Calculations on TlF (space group Pnma, #62) with optB86b-vdW yield a density of 8.57 g/cm^3. Experimentally, TlF (α) has a density of 8.36 g/cm³.
With r²SCAN, we obtain for Cr₂MnSi₆ (space group Fmmm, #69) an incompressibility of 207 GPa.
Calculations on Co₂Ni₃Zn₅ (space group Cmmm, #65) with r²SCAN yield a largest site-resolved magnetic moment of 1.60 μB, a saturation magnetisation μ_0M_s of 0.00 T, an absolute value of the spin polarization at E_F of 0.0 % and an energy change from FM to the most stable non-FM ordering of -9 meV per magnetic atom.
With GGA-PBE, we obtain for Y₃Sn (space group P6₃/mmc, #194) an average volume per atom of 28.5 Å^3/atom.
With GGA-PBE, we obtain for WRh₃ (space group P6₃/mmc, #194) a modulus of rigidity (G) of 139.8 GPa and a Young's modulus (Y) of 361 GPa.
Calculations on Ra₂CrVO₆ (space group Fm3̄m, #225) with r2SCAN+U yield a heat of formation of -2.65 eV/atom.
Calculations on Cu₂AsP₃ (space group P1̄, #2) with HSE yield a theoretical energy band gap of 1.30 eV.
With HSE, we obtain for CsTlBaCl₄ (space group I4/mmm, #139) a theoretical E_g (direct) of 4.58 eV.
With HSE, we obtain for LiTl₂YCl₆ (space group Fm3̄m, #225) an average volume per atom of 27.7 Å^3/atom.
With a learned potential, harmonic, on a structure that the potential relaxed and DFT didn't, we obtain for FeO (space group R3̄m, #166) a minimum optical mode frequency at Γ from a machine-learning force field (MLFF, imaginary modes negative) of 131 cm-1, a ML-potential frequency of the top Gamma-point phonon excluding the LO shift of 645 cm-1, a lowest phonon frequency at cell-doubling wavevectors from a machine-learning potential (negative if imaginary) of 48 cm-1, a MLIP minimum phonon frequency ω_min (negative if imaginary, otherwise 0) of 0 cm-1, a maximum phonon frequency (machine-learning potential) of 660 cm-1 and an average vibrational frequency calculated with a machine-learned force field of 301 cm-1. Experiment gives FeO (rock salt, Fm-3m) a highest zone-centre phonon of 320 cm⁻¹ (inelastic neutron scattering).
Calculations on Mn₇As₈ (space group P3̄m1, #164) with r²SCAN yield a heat of formation of -0.39 eV/atom.
Calculations on NiMn5Ga2O12 (space group P-1) with r²SCAN yield a theoretical E_g (direct) of 0.57 eV.
Calculations on Ca₃PCl₃ (space group Pm3̄m, #221) with evGW0 yield a theoretical energy band gap of 3.98 eV.
Calculations on GeAs₂O₄F₂ (space group P1, #1) with GGA-PBE yield a theoretical energy band gap of 4.56 eV.
Calculations on o-Ni₄B₃ with r²SCAN yield a magnetic moment per atom of 0.00 μ_B/atom.
Calculations on Lu₃Pt₂AuIn₃ (space group P6̄2m, #189) (without spin polarization) with r²SCAN yield a modulus of rigidity (G) of 47 GPa and a Young's modulus (Y) of 124 GPa.